Q: What does PET-MAD-S 1.6 (machine-learned potential) give for the Zr-Ag compound Zr2Ag3 (space group P4/nmm) (remark: without LO-TO splitting)?
A: The highest Γ-point phonon frequency is 203 cm-1.

Q: What does MACE-MPA-0 (machine-learned potential) give for aluminum germanide (Al4Ge) (space group I4/m)?
A: The average volume per atom is 16.8 Å³ per atom.

Task: estimate the r²SCAN result for NaRb2TlF6 (space group R-3) (-1.5% biaxial strain in the (0001) plane).
Answer: static dielectric constant κ 8.9

Task: estimate the r²SCAN result for ordered CuGaS0.5Te1.5 (space group C2) ((001) in-plane biaxial strain of +1%) (remark: without LO-TO splitting).
Answer: highest Γ-point phonon frequency 293 cm-1

Experiment gives Ba2BiNbO6 (double perovskite, R-3) a smallest direct gap of 3.24 eV (film, UV-vis transmission and reflection).
Q: What does QSGW give for Ba2BiNbO6 (space group C2/m) (+1.6% uniaxial strain along [001])?
A: The calculated smallest direct gap is 3.755 eV.

Q: What does r²SCAN give for mercuric selenide (space group R3m) (constrained to the CdSe lattice)?
A: The average nearest-neighbor distance is 2.656 Å and the average Hg-site bond length (4 nearest neighbors) is 2.656 Å.

Q: What does r2SCAN+D3(BJ) give for magnesium mercury telluride (MgHg2Te3) (space group I-4m2)?
A: The average volume per atom is 34.3 Å³ per atom.

Task: estimate the PET-OMat-S (machine-learned potential) result for palladium platinum silver sulfide (Pd3PtAg2S6) (space group P-3m1) (P = 4 GPa).
Answer: average volume per atom 17.8 Å³ per atom

Q: What does PET-OMat-S (machine-learned potential) give for copper nickel lead oxide (Cu2NiPbO4) (space group P2/m) (remark: not the ground state)?
A: The Voigt–Reuss–Hill shear modulus is 44.25 GPa, the Hill Young's modulus EH is 116.3 GPa, the VRH Poisson's ratio is 0.314, the speed of sound (longitudinal, polycrystalline) is 4.835 km/s, the shear sound speed (polycrystalline) is 2.518 km/s and the ΘD (elastic) is 351.5 K.

Q: What does PBEsol+SOC give for the Au-Ag compound AuAg3 (space group P63/mmc)?
A: The density of electronic states g(E) within roughly 0.2 eV on either side of the Fermi level is 0.306 states/eV per atom.

Task: estimate the r²SCAN result for the Sc-Fe-Al compound Sc2Fe2Al (space group Immm).
Answer: calculated band gap 0.00 eV

Task: estimate the vdW-DF-cx result for ordered HfSe2Br1.5Cl0.5 (space group P1) (remark: doubtful: it includes the strain energy of another functional's geometry).
Answer: formation energy -1.27 eV per atom

Q: What does HSE06 give for beryllium mercury zinc telluride (BeHgZnTe3) (space group Imm2)?
A: The calculated band gap is 1.63 eV.

Q: What does PBEsol give for magnesium vanadium oxide (MgVO3) (space group Cmcm) ((100) in-plane biaxial strain of -0.8%)?
A: The lowest Γ-point phonon frequency excluding acoustic modes (imaginary reported as negative) is 81.99 cm-1.

Q: What does PBEsol+D3(BJ) give for ordered Zn0.5Cd0.5P2 (space group Pc) (strained +1.5% in shear between [010] and [001])?
A: The calculated smallest direct gap is 1.719 eV.

Q: What does r²SCAN give for ordered AlP0.75As0.25 (space group I-42m)?
A: The average volume per atom is 21.0 Å³ per atom.

Q: What does HSE06 give for CaCdOS (space group P63mc)?
A: The calculated smallest direct gap is 2.818 eV, the direction-averaged hole mass mh (harmonic mean) is 0.553 m_e, the Voigt–Reuss–Hill shear modulus is 31.05 GPa, the Hill Young's modulus EH is 80.98 GPa, the elastic stiffness coefficient c11 is 112.3 GPa and the elastic stiffness coefficient c12 is 48.45 GPa.

Q: What does r²SCAN give for Ba3Mg2Cu2As4 (space group P-3m1)?
A: The formation energy is -1.02 eV per atom.

Q: What does HSE06 give for the Cs-In compound CsIn2 (space group Imma) (remark: without LO-TO splitting)?
A: The highest Γ-point phonon frequency is 103 cm-1.

In experiments on LaScO3 (Pnma), the band gap is 6.0 eV (onset of optical conductivity).
Task: estimate the GW (G₀W₀@r2SCAN) result for orthorhombic lanthanum scandium oxide.
Answer: calculated smallest direct gap 6.668 eV

Task: estimate the LDA result for ordered Sn0.4Ge0.6Se0.2Te0.8 (space group Imm2) (remark: doubtful: it includes the strain energy of another functional's geometry).
Answer: formation energy -0.15 eV per atom

Task: estimate the HSE12 result for strontium palladium lithium nitride (Sr2PdLiN) (space group P4/mmm).
Answer: average volume per atom 21.5 Å³ per atom

Task: estimate the HSE06 result for TaGeSi (space group C2/m).
Answer: density of electronic states g(E) within roughly 0.2 eV on either side of the Fermi level 0.225 states/eV per atom

Q: What does HSE06 give for Ga3AlSb2PN (space group Pm)?
A: The compression modulus is 76 GPa.